DFT results

Q: What does Stillinger-Weber (force field) give for Hg$_6$S$_5$Se (P$\bar{4}$m2)?
A: The lowest q = 0 optical phonon frequency ν$_{opt}$ (minus sign if imaginary) is 34.35 cm^-1.

Q: What does DFT (LDA) give for MgZnAsCl (P3m1) (at 4.5 GPa)?
A: The V/N is 20.7 Å3/atom.

Q: What does DFT-PBEsol give for TaTiSi$_2$ (Pmmm)?
A: The ΔH$_f$ is -0.47 eV atom⁻¹.

Task: estimate the DFT-PBE result for Mg$_2$PdZn (P4/mmm) (+0.5% uniaxial strain along [001]).
Answer: DOS within ~0.2 eV of E$_F$ 0.314 states/eV per atom, elastic strain energy 0.099 meV atom⁻¹ and uniaxial stress (tension positive) 0.299 GPa

Task: estimate the PET-MAD-S 1.6 (machine-learned potential) result for GeSi$_5$N$_8$ (Pm) (+3% uniaxial strain along [010]) (remark: without LO-TO splitting).
Answer: highest-frequency Γ mode without LO–TO splitting 1018 cm^-1

Task: estimate the DFT-PBEsol result for InLiO (P$\bar{4}$2m).
Answer: V/N 16.4 Å3/atom

Q: What does HSE06@PBE give for CdSnO2 (P4mm) (on the lattice of MgSnO2)?
A: The theoretical bandgap is 1.05 eV.

Task: estimate the DFT-PBE result for Pb$_6$HgZnS$_8$ (P2/m).
Answer: directionally averaged hole effective mass (harmonic mean) 0.627 m_e

Task: estimate the DFT-PBEsol result for GeSi$_3$O$_8$ (C2).
Answer: V/N 14.8 Å3/atom

Task: estimate the DFT-PBEsol result for KCoNiIn$_9$ (P$\bar{6}$m2) (+2.4% biaxial strain in the (10-10) plane, other dimensions held).
Answer: elastic strain energy 8.600 meV atom⁻¹ and mean in-plane stress σ$_∥$ (positive = tensile) 2.614 GPa

Q: What does PET-OMAD-S (machine-learned potential) give for Ta$_5$NbC$_6$ (C2/m) (+1.6% uniaxial strain along [100], other dimensions held)?
A: The elastic strain energy is 3.892 meV atom⁻¹ and the uniaxial stress (tension positive) is 7.079 GPa.

Task: estimate the DFT-PBEsol result for Cu$_2$GaAlO$_4$ (P2/m) (remark: doubtful: it includes the strain energy of another functional's geometry).
Answer: ΔH$_f$ -1.74 eV atom⁻¹

Task: estimate the PBE+U result for HgMn4V3O12 (R-3).
Answer: ΔH$_f$ -2.04 eV atom⁻¹

Task: estimate the PET-MAD-S 1.6 (machine-learned potential) result for VReIrPt (Pmm2).
Answer: B$_0$ 257 GPa

Task: estimate the DFT (r2SCAN) result for Ag$_3$Pt (Pm$\bar{3}$m).
Answer: DOS within ~0.2 eV of E$_F$ 0.258 states/eV per atom and mean Fermi speed 9.386 10⁵ m/s

Experimentally, unstrained Fe3PO7 (rhombohedral, non-centrosymmetric, R3m) has an ordered moment of 4.3 μB (powder, for Fe).
Q: What does DFT-PBE give for grattarolaite (Fe$_3$PO$_7$) (-2.4% biaxial strain in the (0001) plane) (remark: not the ground state)?
A: The maximum site-projected spin moment is 3.996 Bohr magnetons, the elastic strain energy is 7.034 meV atom⁻¹ and the mean in-plane stress σ$_∥$ (positive = tensile) is -3.472 GPa.

Q: What does WC give for Ba2HgGeO5 (Pmm2) (remark: doubtful: it includes the strain energy of another functional's geometry)?
A: The ΔH$_f$ is -1.73 eV atom⁻¹.

Q: What does DFT-PBEsol give for Ge$_3$Sn$_3$N$_8$ (Pm) (remark: doubtful)?
A: The directionally averaged hole effective mass (harmonic mean) is 2.099 m_e.

When BaMnSb2 (I4/mmm) is measured, the ordered moment is 3.95 μB (for Mn, at 4 K, by neutron diffraction, on a single crystal).
Q: What does DFT (LDA) give for BaMnSb$_2$ (I4/mmm) (+2.4% biaxial strain in the (100) plane)?
A: The maximum site-projected spin moment is 3.867 Bohr magnetons.

Task: estimate the EAM (force field) result for PdAu (R$\bar{3}$m) (+3.6% biaxial strain in the (10-10) plane, other dimensions held).
Answer: elastic strain energy 43.19 meV atom⁻¹ and mean in-plane stress σ$_∥$ (positive = tensile) 10.95 GPa

Task: estimate the DFT-PBE result for Sc3V3Tl2C2 (P-4m2) (-0.5% biaxial strain in the (110) plane).
Answer: V/N 16.1 Å3/atom

Q: What does PBE+D3(BJ) give for Hf$_2$TiSe$_6$ (P$\bar{3}$m1) (+2.4% biaxial strain in the (11-20) plane)?
A: The lattice parameter a is 3.705 Å, the unit cell dimension c is 18.38 Å, the volumetric mass density is 6.779 g/cc, the mean nearest-neighbor separation is 2.631 Å, the shortest Se nearest-neighbour distance is 2.581 Å and the largest Se–ligand distance in the first coordination shell is 2.676 Å.

Task: estimate the DFT-PBEsol result for a sheet of hafnium trisulfide (HfS$_3$) (on the lattice of TiS3).
Answer: valence band maximum below the vacuum level 5.29 eV

In the lab, AgBr (Fm-3m) shows a density of 6.47 g/cm³ (face centered cubic) and a = 5.77 Å (fcc).
Q: What does DFT (LDA) give for AgBr (Fm-3m)?
A: The volumetric mass density is 7.151 g/cc, the mean nearest-neighbor separation is 2.794 Å, the lattice parameter a is 5.587 Å and the Br-site bond length averaged over the 6 nearest neighbours is 2.794 Å.

Q: What does PET-OMat-S (machine-learned potential) give for L12 Au$_3$Ag (Pm$\bar{3}$m)?
A: The longitudinal wave speed c$_L$ in a polycrystal is 2.998 km s⁻¹, the transverse acoustic velocity v$_T$ in polycrystalline form is 1.040 km s⁻¹ and the elastic Debye temperature θ$_D$ is 134.6 K.

Task: estimate the rSCAN result for sc arsenic (remark: doubtful).
Answer: DOS within ~0.2 eV of E$_F$ 0.400 states/eV per atom

Experiment gives Al (Fm-3m) a volume of 16.41 Å³/atom (diffraction).
Task: estimate the DFT-PBEsol result for aluminum (Al) (I$\bar{4}$3d).
Answer: V/N 17.4 Å3/atom

Task: estimate the DFT-PBE result for wurtzite magnesium telluride (P6$_3$mc).
Answer: B$_0$ 34 GPa

Task: estimate the DFT-PBE result for spinel cadmium aluminum selenide (remark: without LO-TO splitting).
Answer: highest-frequency Γ mode without LO–TO splitting 354 cm^-1

Q: What does DFT (r2SCAN) give for Hf2Ag (I4/mmm) (remark: without LO-TO splitting)?
A: The highest-frequency Γ mode without LO–TO splitting is 162 cm^-1.

Q: What does DFT (r2SCAN) give for Sn$_4$Ge$_3$Si$_5$ (Cm) (at 8 GPa) (remark: doubtful: the k-points may have missed a band edge, or a crossing of bands)?
A: The theoretical lowest direct band-gap energy E$_{dir}$ is 0.160 eV.

Q: What does DFT-PBE give for Zn2SeTe (P3m1)?
A: The C13 is 26.20 GPa, the C33 is 95.90 GPa, the C44 is 19.77 GPa, the Poisson's ratio (Hill) is 0.290, the longitudinal wave speed c$_L$ in a polycrystal is 3.878 km s⁻¹ and the transverse acoustic velocity v$_T$ in polycrystalline form is 2.109 km s⁻¹.